Simulation summary

Calculations on Mg3BN3 [P63/mmc] with PBEsol yield a density of 2.40 g/cm³. When it is measured, the density is 2.39 g/cm³ (hexagonal, Mg3BN3(I), low-pressure phase).
With r²SCAN, we obtain for Cd2 Cs2 In1 [I4/mmm] a formation energy of -0.1 eV per atom.
Calculations on LaAgSi [I41md] with PBE yield a formation energy of -0.5 eV per atom.
Calculations on Au2 Lu5 Te2 [Cmce] with r2SCAN+rVV10 yield a formation energy of -1.1 eV per atom.
Calculations on Al1 Mo1 O6 Ti1 [Cmmm] with r²SCAN yield a density of 4.89 g/cm³, an energy above competing phases of 27 meV/atom and a cohesive energy of 6.26 eV/atom.
Calculations on Fe1 O4 Sb1 [I4_1md] (transition: Néel) with r2SCAN linear response yield a mean-field Néel temperature by linear response of 481 K, a Curie-Weiss temperature by linear response of -657 K and a magnon bandwidth by linear response of 53 meV.
With r²SCAN, we obtain for famatinite Cu3SbS4 a formation energy of -0.3 eV per atom. In the lab, Cu3SbS4 (I-42m) shows a formation enthalpy of -248 kJ/mol (powder, 298 K, EMF).
Calculations on AgNi2Cl7 [P-3] with r²SCAN yield a magnetic moment of 0.2 μB per atom.
With G₀W₀@r2SCAN, we obtain for H1 Te1 Y1 [P-6m2] a least direct gap by G0W0 from r2SCAN of 2.62 eV and an excess of the least direct gap over the band gap by G0W0 from r2SCAN of 0.04 eV.
Calculations on K3In2Bi3 [Cmcm] with r2SCAN+rVV10 yield a density of 5.65 g/cm³, an energy above competing phases of 8 meV/atom, a cohesive energy of 2.39 eV/atom and a states at Fermi level of 0.064 per eV per atom.
Calculations on Na1 O3 Os1 [Pnma] with r2SCAN+rVV10 yield a largest atomic moment of 1.03 μB, a magnetisation of 0.00 T and a lead of parallel spins over the best other order of -199 meV per magnetic atom. In experiments on it, the ordered moment is 1 μB (perovskite, for Os).
With r²SCAN, we obtain for B3 Co1 Ni2 [Cmcm] a density of 7.40 g/cm³, an energy above competing phases of 3 meV/atom, a cohesive energy of 5.69 eV/atom and a states at Fermi level of 0.33 per eV per atom.